Q: What does HSE06 hybrid DFT give for Sn on the Sc site (Sn(Sc)) (site 3 of 4) in YSc4AlN6 in P3m1, #156 (Sn doping level: 8.33%)?
A: The theoretical maximum gap around the Fermi energy is 1.208 eV and the theoretical gap between the highest occupied and lowest unoccupied levels is 0.000 eV.

Task: estimate the HSE06 hybrid DFT result for kesterite copper zinc tin selenide in I-4, #82 (remark: doubtful).
Answer: theoretical maximum gap around the Fermi energy 0.824 eV
In experiments on it, the band gap is 1.04 eV.

Task: estimate the HSE06 hybrid DFT result for Ga on the Si site (Ga(Si)) in monoclinic gadolinium orthosilicate (1 out of 4).
Answer: theoretical maximum gap around the Fermi energy 4.418 eV, theoretical gap between the highest occupied and lowest unoccupied levels 1.528 eV, net spin magnetization integrated over the cell 55 μB and maximum local spin moment 6.944 μB
When undoped Gd2SiO5 (P21/c) is measured, the band gap is 5.95 eV.

Task: estimate the DD-r2SCANH result for B-Nb2O5 in C2/c.
Answer: theoretical maximum gap around the Fermi energy 4.578 eV and theoretical gap between the highest occupied and lowest unoccupied levels 4.578 eV
Experiment gives Nb2O5 (phase not stated) a band gap of 3.4 eV (approximate).

Task: estimate the HSE06+D3 result for a neutral O interstitial defect (O(i)) in WMoS2Se2 in P-6m2, #187 (36-site supercell) (remark: doubtful: the cells may differ in a second way, such as a distortion that only some of them made, so their differences needn't come from the stated change).
Answer: theoretical maximum gap around the Fermi energy 0.620 eV and theoretical gap between the highest occupied and lowest unoccupied levels 0.620 eV
Experiment gives WMoS2Se2 (alloy, P63/mmc) an optical gap of 1.74 eV (nanostructure, UV-Vis absorbance).

Q: What does DD-r2SCANH give for TlSnBr3 in R3c?
A: The theoretical maximum gap around the Fermi energy is 2.331 eV and the theoretical gap between the highest occupied and lowest unoccupied levels is 2.331 eV.

Q: What does DFT (PBEsol) give for In on the Cd site (In(Cd)) (site 1 of 3) in Cd6S5Se in P-4m2, #115 (1 out of 12)?
A: The theoretical maximum gap around the Fermi energy is 0.643 eV and the theoretical gap between the highest occupied and lowest unoccupied levels is 0.000 eV.

Task: estimate the DFT-LDA result for N on the S site (N(S)) (next to 1 Ca and 5 Sr) in ordered Sr0.75Ca0.25S in Cmmm, #65 (1 out of 16) (remark: doubtful).
Answer: theoretical maximum gap around the Fermi energy 1.830 eV